Calculated properties

crystal, symmetry, method, remark, highest zone-center phonon [cm⁻¹], measured
NaZnVO4, "I-4, #82", r2SCAN, without LO-TO splitting, 869, -
BaC4O4, I4/mcm, r2SCAN, without LO-TO splitting, 1820, -
CsBiF6, R-3, r2SCAN, without LO-TO splitting, 551, -
ZrSn2S6, "P-3m1, #164", r2SCAN, without LO-TO splitting, 357, -
monoclinic HfMo2O8, "C2/c, #15", r2SCAN, without LO-TO splitting, 1026, -
Mg3In2N4, P-3m1, r2SCAN, without LO-TO splitting, 669, -
Sr3WO6, "R-3, #148", r2SCAN, without LO-TO splitting, 809, -
KNaBe2F6, P1, r²SCAN+rVV10, without LO-TO splitting, 937, -
NaHf2N3, "Immm, #71", PBEsol, without LO-TO splitting, 630, -
Cd(SCN)2, "C2/m, #12", r²SCAN+D4, without LO-TO splitting, 2185, -
Rb2PtSe2, "Immm, #71", r²SCAN+rVV10, without LO-TO splitting, 216, -
CPN3, "R-3c, #167", HSE06, without LO-TO splitting, 1452, -
MoO3, "P31m, #157", r2SCAN, without LO-TO splitting, 962, "MoO3 (orthorhombic alpha, Pnma): highest zone-centre phonon 994 cm⁻¹ (powder, micro-Raman)"
RbB2F7, "P-1, #2", r²SCAN+rVV10, without LO-TO splitting, 1311, -
Ca(SCN)2, "C2/m, #12", r2SCAN, without LO-TO splitting, 2089, -
tetragonal CsAuBr3 perovskite, I4/mmm, r²SCAN+rVV10, without LO-TO splitting, 235, -
SrMg2Sb2, "P-3m1, #164", r²SCAN+rVV10, without LO-TO splitting, 246, -
AgPb2InS4, "C2/m, #12", r²SCAN+rVV10, without LO-TO splitting, 271, -
Pr3AgO6, "P-1, #2", r2SCAN, without LO-TO splitting, 603, -
Y2(SO4)3, "C222, #21", r2SCAN, without LO-TO splitting, 1212, -
Li3BrF6, "Cm, #8", HSE06, without LO-TO splitting, 620, -
AlRhO3, P63/mmc, r2SCAN, without LO-TO splitting, 741, -
Pb2SnF6, "P2_1/c, #14", r²SCAN+rVV10, without LO-TO splitting, 440, -
Li2ZnAl2O5, "P2_1, #4", r2SCAN, without LO-TO splitting, 839, -